Computed values

AlIn<sub>3</sub>Sc<sub>2</sub>N<sub>6</sub> (Pm, no. 6), -2% uniaxial strain along [100] by SevenNet-l3i5 (machine-learned potential) -> E(ε) − E(0) 3.628 meV atom⁻¹, applied uniaxial stress (σ > 0 for tension) -4.908 GPa
AlBiO<sub>3</sub> (R32, no. 155) by GGA-PBE -> computed E<sub>g</sub>^dir 1.316 eV
Zn<sub>6</sub>AgAu (R-3m, no. 166), at 7.5 GPa by PET-OMat-S (machine-learned potential) -> cell volume per atom 14.5 Å³/atom
Fe<sub>4</sub>Ru<sub>4</sub>La<sub>3</sub>B<sub>6</sub> (Fmm2, no. 42), +4.5% shear strain between [010] and [100] by GGA-PBEsol -> average nearest-neighbour interatomic distance 2.221 Å, minimum first-shell distance around Ru 2.158 Å, longest Ru–X distance (X = first-shell neighbor) 2.261 Å
CaB6 (Pm-3m) by r²SCAN -> ρ<sub>calc</sub> 2.461 g/cm³, average nearest-neighbour interatomic distance 1.867 Å, lattice constant a 4.137 Å, mean distance between the calcium site and the 24 closest atoms 3.042 Å [observed: density 2.43 g/cm³ (theoretical density), a = 4.154 Å (cubic)]
HgCd<sub>5</sub>S<sub>6</sub> (P3m1, no. 156) by GGA-PBEsol -> cell volume per atom 24.8 Å³/atom
Zn<sub>2</sub>SnCuO<sub>4</sub> (C2/m, no. 12), +1.5% biaxial strain in the (001) plane by GGA-PBE -> cell volume per atom 13.6 Å³/atom
magnesium metagermanate (MgGeO<sub>3</sub>) (R-3, no. 148), on the lattice of MgTiO3 by rigid-ion Morse (force field) -> G<sub>VRH</sub> 69.32 GPa, aggregate Young's modulus Y (VRH) 177.3 GPa, C<sub>11</sub> 299.1 GPa, C<sub>12</sub> 107.1 GPa, C<sub>13</sub> 45.16 GPa, C<sub>33</sub> 231.8 GPa
HfSi3O8 (C2/m), on the lattice of GeSi3O8 by GGA-PBE -> orientationally averaged effective hole mass (harmonic average) 1.429 m₀
AlFeCo<sub>2</sub> (Cmmm, no. 65), Cmmm order with 50% unlike pairs by GGA-PBEsol -> magnetization M 1.25 μ_B/atom [observed: AlFeCo2 (Fm-3m): saturation moment per atom 1.32 μB (low temperature compared to Tc, SQUID magnetometry)]
Cd<sub>4</sub>S<sub>2</sub>SeTe (Cm, no. 8), -2% biaxial strain in the (001) plane by r²SCAN (remark: doubtful) -> orientationally averaged effective hole mass (harmonic average) 0.333 m₀
ZnGaAlO4 (Imma), +4.5% biaxial strain in the (100) plane, other dimensions held by r²SCAN -> computed E<sub>g</sub>^dir 3.117 eV
platinum disulphide (PtS<sub>2</sub>) (Pa-3, no. 205) by r²SCAN (remark: doubtful: it includes the strain energy of another functional's geometry) -> energy difference ΔE with respect to the octahedral 1T phase 262.6 meV atom⁻¹
SnTiS<sub>4</sub>, 2D sheet by r²SCAN -> ionization potential 6.64 eV
Na8Ag6Fe2O9 (P-3) by r²SCAN -> magnetization M 0.00 μ_B/atom
titanium trialuminide (TiAl<sub>3</sub>) (P4/mmm, no. 123) by GGA-PBE -> cell volume per atom 16.5 Å³/atom
cubic caesium lead fluoride (Pm-3m, no. 221), -0.75% biaxial strain in the (001) plane by PBE+D3 -> E(ε) − E(0) 0.814 meV atom⁻¹, avg. in-plane stress (+ = tension) -0.762 GPa
AgSbSeTe (P3m1, no. 156) by SevenNet-l3i5 (machine-learned potential) -> ΔE<sub>f</sub> -0.11 eV/atom
HfSSe (P3m1, no. 156), +4.5% shear strain between [1-100] and [11-20] by PET-MAD-S 1.6+D3(BJ) (machine-learned potential) -> lowest zone-center optical phonon frequency (negative if imaginary) 118.4 cm-1
hcp palladium, +2.25% shear strain between [1-100] and [0001] by GGA-PBEsol -> electronic density of states near the Fermi level (within about 0.2 eV) 2.308 states/eV per atom, Fermi-surface average of v<sub>F</sub> 2.320 10⁵ m/s, E(ε) − E(0) 0.763 meV atom⁻¹, shear stress σ<sub>s</sub> 0.734 GPa
Au<sub>5</sub>Pt<sub>3</sub> (P4mm, no. 99) by EAM (force field) -> K<sub>0</sub> 181 GPa
hafnium(IV) silicate (HfSiO<sub>4</sub>) (P6<sub>3</sub>mc, no. 186) by MACE-MPA-0 (machine-learned potential) -> ΔE<sub>f</sub> -3.19 eV/atom [observed: HfSiO4 (I41/amd): formation enthalpy -2050 kJ/mol (powder, 298 K, drop solution calorimetry)]
Zn<sub>2</sub>MgTe<sub>3</sub> (Imm2, no. 44) by GGA-PBEsol -> cell volume per atom 29.7 Å³/atom
Nb<sub>3</sub>HfO<sub>8</sub> (Immm, no. 71) by r²SCAN -> longest O–X distance (X = first-shell neighbor) 2.139 Å